DFT results

BiBaO₂Cl (Cmcm) by r2SCAN+SOC => band gap Eg including spin-orbit coupling (r2SCAN) 3.39 eV [experiment: band gap 3.71 eV (powder, UV-vis diffuse reflectance)]
BaGe₂ (P4₃32) by r2SCAN+SOC => band gap Eg including spin-orbit coupling (r2SCAN) 0.33 eV [experiment: BaGe2 (orthorhombic, Pnma): band gap 1.0 eV]
Bi₂Ag₂NaRb₃ (Pm) by r2SCAN+SOC => band gap Eg including spin-orbit coupling (r2SCAN) 0.77 eV
Cs2(HF)(HF2)Cl (Fmm2) by r2SCAN+SOC => band gap Eg including spin-orbit coupling (r2SCAN) 6.29 eV